r²SCAN+D3(BJ) gives Ga-I (-4.5% biaxial strain in the (001) plane) a density of states within about 0.2 eV of the Fermi level of 0.206 states/eV per atom, an energy relative to the unstrained cell of 36.44 meV/atom and a mean in-plane stress, positive in tension of -6.909 GPa. LAK gives HfZr2TiN4 in P2/m (+3.6% biaxial strain in the (001) plane) a density of states within about 0.2 eV of the Fermi level of 0.371 states/eV per atom. DFT-PBEsol gives a 2D sheet of ReMoS4 a density of states within about 0.2 eV of the Fermi level of 0.491 states/eV per atom. DFT-PBEsol predicts that TiSe in P63/mmc (on the lattice of TiTe) has a density of states within about 0.2 eV of the Fermi level of 0.966 states/eV per atom and a mean Fermi velocity of 1.948 10⁵ m/s. DFT-PBEsol gives Mn2PCl in P3m1 (spins alternating (0001) planes) a density of states within about 0.2 eV of the Fermi level of 0.860 states/eV per atom, a mean Fermi velocity of 1.462 10⁵ m/s, a largest spin moment on one atom of 3.134 μB and an energy relative to the ferromagnetic start of -24.89 meV per Mn atom. DFT-PBE gives Co6ZnGeC2 in P4/mmm (+1.6% biaxial strain in the (001) plane) (remark: doubtful) a density of states within about 0.2 eV of the Fermi level of 0.593 states/eV per atom. DFT-r2SCAN gives InAgTe2 in P-421m (+4.5% biaxial strain in the (100) plane, other dimensions held) (remark: doubtful) a density of states within about 0.2 eV of the Fermi level of 0.210 states/eV per atom. GFN1-xTB (tight binding) predicts that SnSi3Ge4 in P3m1 (+1% biaxial strain in the (11-20) plane, other dimensions held) has a density of states within about 0.2 eV of the Fermi level of 0.052 states/eV per atom, an energy relative to the unstrained cell of 2.341 meV/atom and a mean in-plane stress, positive in tension of 1.544 GPa. SCAN gives WMo3N4 in P-3m1 a density of states within about 0.2 eV of the Fermi level of 0.340 states/eV per atom. SCAN predicts that Ru2NiCu in R3m has a density of states within about 0.2 eV of the Fermi level of 1.071 states/eV per atom and a mean Fermi velocity of 3.433 10⁵ m/s. When unstrained Pb2FeTaO6 (alloy, R3m) is measured, the ordered moment is 3.08 μB (for Fe, 10 K, neutron powder diffraction). DFT-PBEsol gives Pb2FeTaO6 in P4/mmm (+2.4% biaxial strain in the (001) plane, other dimensions held) (remark: not the ground state) a density of states within about 0.2 eV of the Fermi level of 0.293 states/eV per atom, a spin polarisation near the Fermi level of -44.58 %, a largest spin moment on one atom of 3.239 μB and a mean in-plane stress, positive in tension of 8.675 GPa. DFT-r2SCAN predicts that a 2D sheet of TaMoSe4 has a density of states within about 0.2 eV of the Fermi level of 0.497 states/eV per atom.